How well do first-principles methods describe Rb2Cd(SeO3)2 (R-3m)?

Volume
- experiment: 17.07 Å³/atom (298 K, diffraction)
- calculated, LDA: 16.17 Å³/atom
- calculated, PET-MAD-S 1.6 (machine-learned potential): 17.11 Å³/atom
- calculated, revTPSS: 17.54 Å³/atom
- calculated, r²SCAN: 17.14 Å³/atom
- calculated, HSE06: 17.46 Å³/atom
- calculated, GGA-PBEsol: 17.06 Å³/atom
- calculated, MACE-MPA-0 (machine-learned potential): 18.16 Å³/atom
- calculated, GGA-PBE: 18.16 Å³/atom

Band gap
- experiment: 4.75 eV (powder, UV-vis diffuse reflectance)
- calculated, GGA-PBE: 3.50 eV
- calculated, GW (G₀W₀@r²SCAN): 6.51 eV
- calculated, GGA-PBEsol: 3.79 eV
- calculated, PBE0@PBE: 6.11 eV
- calculated, HSE06: 5.30 eV
- calculated, r²SCAN: 4.46 eV
- calculated, PBE+D3(BJ): 4.19 eV
- calculated, LDA: 3.70 eV
- calculated, PW91: 3.78 eV
- calculated, revTPSS: 3.96 eV
- calculated, HSE06@PBE: 5.45 eV

Lattice constant c
- experiment: 19.669 Å (298 K, diffraction)
- calculated, GGA-PBEsol: 19.64 Å
- calculated, r²SCAN: 19.72 Å
- calculated, HSE06: 19.9 Å
- calculated, LDA: 19.13 Å

Lattice constant a
- experiment: 5.75 Å (298 K, diffraction)
- calculated, r²SCAN: 5.77 Å
- calculated, LDA: 5.675 Å
- calculated, GGA-PBEsol: 5.754 Å
- calculated, HSE06: 5.782 Å